| Formula | Symmetry | System | measured | Functional | Remark | Bulk modulus B [GPa] |
|---|---|---|---|---|---|---|
| Pt3Mo | R-3m | - | - | MACE-MPA-0 (machine-learned potential) | - | 258 |
| Ti4CoAu | P4/mmm | - | - | MACE-MPA-0 (machine-learned potential) | - | 151 |
| Mg8S5Se2Te | P3m1 | - | - | PET-OMat-S (machine-learned potential) | - | 48 |
| MoTa3N2 | P3m1 | - | - | r²SCAN | - | 291 |
| C10H8Br2F2N2Pd | P-1 | - | - | rVV10 | - | 14 |
| ZnHg2S2Se | Cmc21 | - | - | Stillinger-Weber (force field) | - | 69 |
| Rh2Cr | I4/mmm | - | - | GGA-PBEsol | - | 285 |
| AlSb | F-43m | - | bulk modulus = 57 GPa (zincblende, EDXD) | GGA-PBEsol | - | 54 |
| Bi2Sr5OS | P4/mmm | - | - | r²SCAN | - | 42 |
| Ag3NiPt2 | C2/m | constrained to the Pt2NiCu3 lattice | - | EAM (force field) | - | 379 |
| Ni2Ru4Ti2B | I4/mmm | - | - | MACE-MPA-0 (machine-learned potential) | - | 220 |
| CdGa7 | Fm-3m | - | - | MACE-MPA-0 (machine-learned potential) | - | 45 |
| RhMn5 | Cmmm | - | - | GGA-PBEsol | - | 180 |
| CuCaO2 | Cmmm | - | CuCaO2 (P4/mmm): bulk modulus = 96 GPa | GGA-PBEsol | - | 127 |
| fcc tin | - | - | Sn (I41/amd): bulk modulus = 52.3 GPa | GFN1-xTB (tight binding) | - | 185 |
| Rh2Al2Sn | P-3m1 | on the lattice of Rh2In2Sn | - | GGA-PBEsol | - | 81 |
| AlIrZrMg | F-43m | - | - | GGA-PBEsol | - | 151 |
| CdHg4Se2Te3 | I-4m2 | - | - | Stillinger-Weber (force field) | - | 46 |
| Ti2MoIr2CoAl2 | P-4m2 | - | - | r²SCAN | doubtful | 205 |
| Zn2Pd4Sc3 | C2/m | - | - | GGA-PBEsol | - | 120 |
| KZn2BO3F2 | R32 | - | - | GGA-PBEsol | - | 23 |
| TaLaSr2O6 | R-3 | constrained to the Ba2LaTaO6 lattice | - | r²SCAN | - | 99 |
| Al5NiTaTi | P2 | - | - | EAM (force field) | doubtful: it relaxed to a cell whose proportions differ from the given one's by over 8% | 95 |
| NiPtTi2Si2 | R3m | - | - | GGA-PBEsol | - | 174 |